With DFT-PBEsol, we obtain for rhombohedral AgNiPd3Sn (No. 160) an atomic volume of 15.8 Å³ per atom.
With PET-OMat-S (machine-learned potential), we obtain for Ba2Sr8Mg (C2/m) an atomic volume of 52.7 Å³ per atom.
With DFT (LDA), we obtain for monoclinic In2Te3Zr (No. 12) an atomic volume of 29.6 Å³ per atom.
Calculations on RhNi3Si2 (Pmc21) with SevenNet-l3i5 (machine-learned potential) yield an atomic volume of 11.8 Å³ per atom.
Calculations on tetragonal AuHfNZr2 (No. 123) with DFT-PBEsol yield an atomic volume of 17.0 Å³ per atom.
With r2SCAN+D3(BJ), we obtain for monoclinic S2Se2TiZr (No. 12) an atomic volume of 22.1 Å³ per atom.
Calculations on monoclinic BiCdKNaSbZn (No. 8) with DFT (r2SCAN) yield an atomic volume of 30.0 Å³ per atom.
With DFT (r2SCAN), we obtain for orthorhombic Ge7Si (No. 38) an atomic volume of 23.7 Å³ per atom.
With PET-OMat-S (machine-learned potential), we obtain for orthorhombic O8V3W (No. 71) an atomic volume of 11.0 Å³ per atom.
Calculations on Cs4BiSbO5 (Cm) with MACE-MPA-0+D3(BJ) (machine-learned potential) yield an atomic volume of 28.0 Å³ per atom.
With DFT-PBEsol, we obtain for IrPt4Pd3 (I4/mmm) an atomic volume of 14.7 Å³ per atom.
Calculations on monoclinic Ge8Si5Sn (No. 8) with MACE-MPA-0 (machine-learned potential) yield an atomic volume of 22.8 Å³ per atom.
Calculations on CaMg5La4 (P4/mmm) with SevenNet-l3i5 (machine-learned potential) yield an atomic volume of 31.2 Å³ per atom.
Calculations on orthorhombic Pd7PtRu (No. 44) with PET-OMat-S (machine-learned potential) yield an atomic volume of 15.1 Å³ per atom.
With DFT (r2SCAN), we obtain for trigonal Al4AsP2Sb (No. 156) an atomic volume of 23.2 Å³ per atom.
With r2SCAN+SOC, we obtain for tetragonal KP2Rh2 (No. 139) an atomic volume of 20.0 Å³ per atom. In the lab, KP2Rh2 (I4/mmm) shows a volume of 19.59 Å³/atom (diffraction).
Calculations on monoclinic InNi3Sc4 (No. 12) with DFT (r2SCAN) yield an atomic volume of 17.3 Å³ per atom.
Calculations on orthorhombic BaIn6Mg2Sr (No. 21) with PET-OMat-S (machine-learned potential) yield an atomic volume of 29.6 Å³ per atom.
With DFT-PBEsol, we obtain for K6Na6Bi3Sb (Cm) an atomic volume of 36.3 Å³ per atom.
With SevenNet-0+D3(BJ) (machine-learned potential), we obtain for rhombohedral HgO2Zn (No. 166) an atomic volume of 13.8 Å³ per atom.
Calculations on tetragonal Be3CdTe4 (No. 121) with DFT (r2SCAN) yield an atomic volume of 25.5 Å³ per atom.
With DFT (r2SCAN), we obtain for orthorhombic Se2Zr3 (No. 69) an atomic volume of 22.4 Å³ per atom.
With SevenNet-l3i5 (machine-learned potential), we obtain for CoPd2PtNi8B4 (Cm) an atomic volume of 10.2 Å³ per atom.
Calculations on triclinic As2AuIn (No. 2) with DFT-PBEsol yield an atomic volume of 21.6 Å³ per atom.
Calculations on tetragonal Ag4S5Te (No. 87) with LAK yield an atomic volume of 21.2 Å³ per atom.
Calculations on cubic NV4 (No. 221) with MS-PBEl yield an atomic volume of 12.0 Å³ per atom.
With DFT-PBEsol, we obtain for Au2In2SnBi (Cm) an atomic volume of 24.8 Å³ per atom.
With DFT (r2SCAN), we obtain for tetragonal Au2Lu2Sn (No. 136) an atomic volume of 22.0 Å³ per atom.
With DFT (r2SCAN), we obtain for tetragonal In2ScY2 (No. 127) an atomic volume of 27.4 Å³ per atom.
Calculations on tetragonal Cr3MoTi2 (No. 123) with DFT-PBEsol yield an atomic volume of 13.3 Å³ per atom.
Calculations on tetragonal AsBaMn2P (No. 107) with DFT-PBEsol yield an atomic volume of 18.5 Å³ per atom.
With hybrid DFT (HSE06), we obtain for tetragonal FMg2N (No. 141) an atomic volume of 10.9 Å³ per atom. Measurements on FMg2N (I41/amd) find a volume of 11.00 Å³/atom (diffraction).